| crystal | space group | case | functional | remark | result | measured |
|---|---|---|---|---|---|---|
| theta-tantalum(III) nitride | P-6m2, no. 187 | - | PBE | - | shear modulus 239.6 GPa; Young's modulus 582 GPa | TaN (hcp): Young's modulus 575.6 GPa |
| AcAlF6 | R-3m, no. 166 | - | G₀W₀@r²SCAN, before the exciton | - | calculated band gap by G0W0, before the exciton 12.13 eV | - |
| Ag2CdFe2Se5 | Cmc2_1, no. 36 | - | r2SCAN | - | formation energy -0.38 eV/atom | - |
| RbSnTaO5 | P2_1/m, no. 11 | - | r2SCAN | - | formation energy -2.42 eV/atom | - |
| Si2H4O(OH)F | P1, no. 1 | - | r²SCAN+D4 | - | density 1.57 g/cm³ | - |
| CuPdPtS3 | Imm2, no. 44 | compare: mixture | LDA against the same mixture | - | energy in LDA above the mixture of its competing phases 31 meV per atom | - |
| LiMoO2 | Fd-3m, no. 227 | - | r²SCAN+U+rVV10 | - | formation energy -2.06 eV/atom | - |
| Zr3Zn | Pm-3m, no. 221 | - | LDA | - | magnetic moment 0.00 μB/atom | - |
| MnRuSn4 | I422, no. 97 | - | r2SCAN | - | formation energy -0.07 eV/atom | - |
| lithium orthoantimonate | P2/c, no. 13 | - | the RPA on the volume (on PBEsol's orbitals) | - | volume by the RPA 9.43 Å³ per atom | volume 9.49 Å³/atom (293 K, diffraction) |
| CsTlF4 | P4/mmm, no. 123 | - | PBE | - | density 5.00 g/cm³; energy above competing phases 43 meV/atom; cohesive energy 3.38 eV/atom | CsTlF4 (Pca21): density 5.86 g/cm³ (X-ray) |
| LuScS3 | Pnma, no. 62 | - | HSE06 | - | calculated least direct gap 2.98 eV | - |
| Na3Mn2O5 | C2/m, no. 12 | - | r²SCAN+U | - | density 4.10 g/cm³; energy above competing phases 25 meV/atom | - |
| orthorhombic ZnGeN2 | Pna21 | - | HISS | - | calculated band gap by HISS 4.07 eV; calculated excess of the least direct gap over the band gap by HISS 0.00 eV | band gap 3.4 eV (photoluminescence) |
| Cu2MnGa | Fm-3m | - | r2SCAN | - | shear modulus 38 GPa; Young's modulus 105 GPa | - |
| FeV2SbO8 | P1, no. 1 | - | r²SCAN+U | the magnetic order is undecided | largest atomic moment 3.96 μB; magnetisation 0.28 T; lead of parallel spins over the best other order -7 meV per magnetic atom | - |